First-principles data

r²SCAN+rVV10 predicts that Sr5Cr5O14 (space group R-3m) has a shear modulus of 72 GPa and a Young's modulus of 183 GPa. r²SCAN predicts that Lu3PtAl3Ge2 (space group P-62m) has a shear modulus of 66 GPa and a Young's modulus of 165 GPa. r²SCAN gives LiAg7Cr8Zr8S32 (space group Fmm2) a shear modulus of 27 GPa and a Young's modulus of 71 GPa. r²SCAN gives ZnScGaO4 (space group R3m) a shear modulus of 69 GPa and a Young's modulus of 184 GPa. r²SCAN predicts that Li2LaCu4 (space group I4/mmm) has a shear modulus of 23 GPa and a Young's modulus of 62 GPa. r²SCAN+rVV10 predicts that ZrSi2O6 (space group C2/c) has a shear modulus of 58 GPa and a Young's modulus of 145 GPa. r²SCAN gives La4ZrN4 (space group P-3m1) a shear modulus of 26 GPa and a Young's modulus of 70 GPa. LDA gives YIr3B2 (space group P6/mmm) a shear modulus of 139 GPa and a Young's modulus of 357 GPa. r²SCAN predicts that Ba3Ge2N2 (space group P2_1/m) has a shear modulus of 23 GPa and a Young's modulus of 60 GPa. r²SCAN gives Y6BiSe3 (space group P21/m) a shear modulus of 33 GPa and a Young's modulus of 84 GPa. r²SCAN+rVV10 predicts that YNiSn (space group Pnma) has a shear modulus of 50 GPa and a Young's modulus of 128 GPa. r²SCAN+rVV10 predicts that TiNbMo (space group Fmm2) has a shear modulus of 44 GPa and a Young's modulus of 121 GPa. r²SCAN predicts that CaNdIn (space group P63/mmc) has a shear modulus of 29 GPa and a Young's modulus of 71 GPa. r²SCAN+rVV10 predicts that Ca(OH)2 (space group P-3m1) has a shear modulus of 25 GPa and a Young's modulus of 63 GPa. Experimentally, it has a shear modulus of 20.9 GPa (single crystal, Brillouin scattering) and a Young's modulus of 51.4 GPa (single crystal, Brillouin scattering). r²SCAN+rVV10 gives BaZnGe (space group P63/mmc) a shear modulus of 34 GPa and a Young's modulus of 83 GPa. r²SCAN predicts that Fe3Co4Ge2 (space group P-3m1) has a shear modulus of 103 GPa and a Young's modulus of 264 GPa.